HSE03 run on Fr2Na3I5(010) surface (C2/m), 4.9 Å thin film finished: calculated minimum direct band gap = 4.295 eV
SCAN run on B3P2As(11-20) surface (P3m1), 9.8 Å thin film finished: calculated minimum direct band gap = 1.116 eV
HISS run on BaPdO3(10-10) surface (P63mc), 9.8 Å thin film finished: calculated minimum direct band gap = 4.441 eV
HSE06+D3 run on LaBrI2 (Cmcm) finished: calculated minimum direct band gap = 3.444 eV
HSE06 hybrid DFT run on Li2CaBr4(110) surface (C2/m), 8.1 Å thin film finished: calculated minimum direct band gap = 5.646 eV
DFT (PBEsol) run on MgTe2 (Pnnm) finished: calculated minimum direct band gap = 0.645 eV
HISS run on In5P4As(11-20) surface (R-3m), 3.9 Å thin film (remark: doubtful) finished: calculated minimum direct band gap = 0.491 eV
HSE06 hybrid DFT run on CsGaBr4 (Pnma) finished: calculated minimum direct band gap = 4.775 eV
r2SCAN meta-GGA run on GeSi5(001) surface (P2/c), d_slab = 12.3 Å, hydrogen termination finished: calculated minimum direct band gap = 1.345 eV
r2SCAN meta-GGA run on RbCa2Cl5(100) surface (Immm), 10.5 Å thin film finished: calculated minimum direct band gap = 4.934 eV
HSE06 hybrid DFT run on MgNiO3(0001) surface (R-3), 18.0 Å thin film (remark: doubtful: the cell may not be fully relaxed) finished: calculated minimum direct band gap = 2.714 eV
rVV10 run on Sb2Se3 (P21/c), sheet, 1 layer finished: calculated minimum direct band gap = 1.294 eV; vs expt.: bulk Sb2Se3 (Pnma): smallest direct gap 1.22 eV
HSEsol run on ZnSe(11-20) surface (R3m), 8.0 Å thin film finished: calculated minimum direct band gap = 2.981 eV; vs expt.: bulk ZnSe (F-43m): band gap 2.7 eV (bulk)
HSE06 hybrid DFT run on HgZnTe2(110) surface (I-42d), 8.9 Å thin film finished: calculated minimum direct band gap = 1.854 eV
GW (G₀W₀@r²SCAN) run on Cs3Rb2I5(100) surface (C2/m), 7.6 Å thin film (remark: doubtful) finished: calculated minimum direct band gap = 5.680 eV
HSE06 hybrid DFT run on KHS(100) surface (Cmcm), 9.3 Å thin film finished: calculated minimum direct band gap = 4.191 eV
HSE06 hybrid DFT run on AgSbS(100) surface (Pnma), 12.3 Å thin film finished: calculated minimum direct band gap = 1.399 eV
HISS run on CoPS(001) surface (P21/c), 13.3 Å thin film finished: calculated minimum direct band gap = 1.637 eV
DFT-LDA run on GeSiO4 (P-421m), (001) surface, 5.6 Å film finished: calculated minimum direct band gap = 3.175 eV
HISS run on WMoSSe3 (P21/m), 2D sheet, layer count 4 finished: calculated minimum direct band gap = 2.002 eV, directionally averaged hole effective mass (harmonic mean) = 0.840 mₑ
HSE06 hybrid DFT run on Li4CuNCl2(100) surface (Immm), 9.0 Å thin film finished: calculated minimum direct band gap = 0.611 eV
N12 run on PbZnTe2 (R3m), 2D sheet, layer count 1 finished: calculated minimum direct band gap = 1.448 eV
HSE06 hybrid DFT run on Hf2Pt2InSb (I-42d) finished: calculated minimum direct band gap = 1.181 eV, directionally averaged hole effective mass (harmonic mean) = 0.402 mₑ
HSE06 hybrid DFT run on MgHfAs2(11-20) surface (R-3m), 7.6 Å thin film finished: calculated minimum direct band gap = 0.803 eV
HSE06 hybrid DFT run on Sr2SbBr, (001) thin film, thickness ≈ 10 Å, indexed as {100} in the underlying cubic cell, Bi substituted for the outermost Sb finished: calculated minimum direct band gap = 1.545 eV
HSEsol run on LiCaBi(100) surface (Pnma), 11.5 Å thin film finished: calculated minimum direct band gap = 0.861 eV
HSE12s run on Bi2Te2Se (P21/m), (010) surface, 6.5 Å film (remark: doubtful: the cell's symmetry or starting geometry may have kept it from a lower structure) finished: calculated minimum direct band gap = 0.985 eV; vs expt.: Bi2Te2Se (R-3m): band gap 0.3 eV (n-type)
HSE06 hybrid DFT run on Rb2ZrCl4Br2(010) surface (C2/m), 14.5 Å thin film finished: calculated minimum direct band gap = 4.517 eV; vs expt.: bulk Rb2ZrCl4Br2 (alloy, Fm-3m): optical gap 3.78 eV (optical band gap)
HSE06 hybrid DFT run on Pb3Zn2S5 (C2/m), (010) surface, 6.1 Å film finished: calculated minimum direct band gap = 1.466 eV
PBE0@PBE run on Ba2TlPCl2 (P-6m2) finished: calculated minimum direct band gap = 2.038 eV
vdW-DF3-opt1 run on La3NPSb (P21/m), (110) surface, 11.5 Å film finished: calculated minimum direct band gap = 0.468 eV
HISS run on MgBeSn2As4(100) surface (I-4), 11.6 Å thin film finished: calculated minimum direct band gap = 1.425 eV